First-principles data

Formula	Symmetry	Case	Theory	Remark	Result	expt.
β-WO3	Pbcn, orthorhombic	uniaxially strained by +2.4% along [001]	GGA-PBEsol	-	theoretical min. direct gap 1.369 eV	unstrained WO3 (P21/c): smallest direct gap 3.5 eV (direct optical gap, photoelectrochemical)
Ti3WN6	Cmc21	on the lattice of Zr3WN6	r²SCAN	-	mean nearest-neighbour (NN) spacing 1.927 Å; mean bond length between the Ti site and its 7 nearest neighbours 2.306 Å	-
Ni3Cu3Sn2	Pmmm	-	HSE	-	formation energy -0.10 eV/atom	-
CuFeO2	P63/mmc, hexagonal	UUDD spin arrangement	HSE	-	net magnetization 0.00 μB/atom	CuFeO2 (delafossite, rhombohedral, R-3m): saturation moment per atom 1.25 μB (powder, in a saturating field, 8 K, pulsed-field magnetization)
Kr	Fm-3m	-	PET-OMat-S (machine-learned potential)	doubtful: it includes the strain energy of another functional's geometry	E − E_hcp 1.07 meV/atom	-
LaBiS	P4/nmm, tetragonal	under biaxial strain of -1.6% in the (001) plane	LAK	doubtful: the k-mesh, or the interpolation on it, may be too coarse	density of electronic states g(E) within roughly 0.2 eV on either side of the Fermi level 0.077 states/eV per atom	-
AlAgMo2O8	P-3m1, trigonal	-	HSE	-	theoretical min. direct gap 5.000 eV	-
Mg4IrPdIn2	P-6m2	-	r²SCAN	-	bulk modulus B 84 GPa	-
YLuBi2	P4/mmm, tetragonal	-	GGA-PBEsol	-	bulk modulus B 60 GPa	-
Fe3Ni	Immm, orthorhombic	-	EAM (force field)	-	atomic volume 11.2 Å3/atom	-
Sr4Ca4Mg3Ag	P1, triclinic	P = 1 GPa	PET-OMAD-S (machine-learned potential)	doubtful: the cells may differ in a second way, such as a distortion that only some of them made, so their differences needn't come from the stated change	atomic volume 34.7 Å3/atom	-
BiAs3Se6	P21/m, monoclinic	under biaxial strain of -1.5% in the (001) plane	GGA-PBEsol	doubtful: it relaxed to a cell whose proportions differ from the given one's by over 8%	hole effective mass m_h* harmonically averaged over directions 0.479 m_0; ΔE vs. the undeformed cell 2.834 meV/atom; half-trace of the in-plane stress tensor (compression negative) -1.179 GPa	-